At the PBEsol level, Sc2InAlN4 in R-3m (-2% uniaxial strain along [0001]) shows a lowest optical phonon frequency at Γ (imaginary shown as negative) of 126.0 cm⁻¹, a ⟨ε∞⟩ of 8.482, a polarization-averaged long-wavelength refractive index of 2.912 and an optical birefringence (extraordinary minus ordinary) of -0.073.
According to GFN1-xTB (tight binding), NbWMo2S8 in Imm2, orthorhombic (+3% equibiaxial strain in (010), other strain components zero) has an electronic density of states near the Fermi level (within about 0.4 eV) of 0.325 states/eV per atom.
According to PET-OMAD-S (machine-learned potential), Sn2NCl in R-3m has a C44 of 26.49 GPa, a νH of 0.353, a polycrystalline longitudinal sound velocity of 3.783 km s⁻¹, a transverse acoustic velocity vT in polycrystalline form of 1.803 km s⁻¹ and a ΘD (elastic) of 223.3 K.
According to r²SCAN+rVV10, TiMoSTe3 in P3m1 (on the lattice of WMoSTe3) has an electronic density of states near the Fermi level (within about 0.2 eV) of 0.427 states/eV per atom.
According to LDA, Cd3S2Te in P3m1 has a compression modulus of 58 GPa.
At the r2SCAN level, AlSb in F-43m (+3% biaxial strain in the (001) plane) shows a strain energy of 13.70 meV/atom and a ⟨σ∥⟩ (tension positive) of 2.423 GPa.
According to SevenNet-l3i5 (machine-learned potential), Li2NbAsO6 in R3, rhombohedral has a cell volume per atom of 10.8 Å^3/atom.
At the PBE level, NbWCN in P3m1, trigonal (+1.5% isotropic strain within the (0001) plane) shows a lattice parameter a of 2.986 Å, a cell length c of 5.732 Å, a density ρ of 11.36 g/cm3, an average nearest-neighbor distance of 2.218 Å, a shortest Nb–neighbor distance in the first coordination shell of 2.283 Å and a largest Nb–ligand distance in the first coordination shell of 2.286 Å.
At the SCC-DFTB (tight binding) level, Ag shows a cell volume per atom of 19.3 Å^3/atom. Measurements on it find a volume of 17.05 Å³/atom (293 K, diffraction).
According to r2SCAN, Ti2Ga in P63/mmc, hexagonal (at a pressure of 7.5 GPa) has a cell volume per atom of 15.1 Å^3/atom. When Ti2Ga (P63/mmc) at ambient pressure is measured, the volume is 16.15 Å³/atom (diffraction).
At the r2SCAN level, Ge5SnN8 in Pm (-1% biaxial strain in the (100) plane) (remark: doubtful) shows a hole conductivity effective mass (directional harmonic mean) of 3.732 mₑ.
At the PBE level, Ga5NSb4 in I-4 (remark: doubtful: it includes the strain energy of another functional's geometry) shows a ΔEf of -0.08 eV per atom.
At the r2SCAN level, LiAlFe4Se8 in F-43m, cubic (cell parameters taken from LiAlCo4Se8) shows an electronic density of states near the Fermi level (within about 0.4 eV) of 0.563 states/eV per atom, a spin polarisation in the vicinity of the Fermi level of 6.94 % and a maximum atom-resolved spin moment of 2.554 μ_B.
According to PBE+U, CoHf3O4F6 in Fm-3m, cubic has a lattice parameter a of 10.73 Å.
At the PBE level, ScLuO3 in P3m1, trigonal (+3.6% isotropic strain within the (0001) plane) (remark: doubtful) shows a strain energy of 25.85 meV/atom.
At the Stillinger-Weber (force field) level, Cd4SSeTe2 in Pm, monoclinic (-3% isotropic strain within the (001) plane) (remark: without LO-TO splitting) shows a highest Γ-point phonon frequency of 346 cm⁻¹.
According to PBE0@PBE, Ga2AsBr in R3m, rhombohedral (+1% equibiaxial strain in (0001), other strain components zero) (remark: doubtful: the step to a band edge, which was taken from another method's bands, may not hold here) has a calculated minimum direct band gap of 2.341 eV.
According to PET-OMat-S (machine-learned potential), Mg2PbSbBr3 in P4/mmm has a lowest optical phonon frequency at Γ (imaginary shown as negative) of -118.7 cm⁻¹.
According to PBEsol, PdNi in P-3m1 (remark: without LO-TO splitting) has a highest Γ-point phonon frequency of 275 cm⁻¹.
At the SCAN level, Cd3ZnS4 in Pm (+1% biaxial strain in the (001) plane) shows a calculated minimum direct band gap of 1.615 eV.
At the PBE level, Sr2RuNbO6 in P4/mmm, tetragonal (-1.5% isotropic strain within the (001) plane) shows a lattice parameter a of 3.972 Å, a cell length c of 8.034 Å, a density ρ of 6.096 g/cm3, an average nearest-neighbor distance of 2.123 Å, a shortest Ru–neighbor distance in the first coordination shell of 1.986 Å and a largest Ru–ligand distance in the first coordination shell of 2.046 Å.
At the HSE06 level, Na2Cu4S3 in C2/m, monoclinic (+2.4% isotropic strain within the (010) plane) shows a calculated band gap Eg of 0.61 eV.
At the PBE level, Ca4SnPbO8 in P2/m, monoclinic shows a cell volume per atom of 13.9 Å^3/atom.
According to PBE0@PBE, Y4PO4Cl in P2/m, monoclinic has a calculated band gap Eg of 2.94 eV.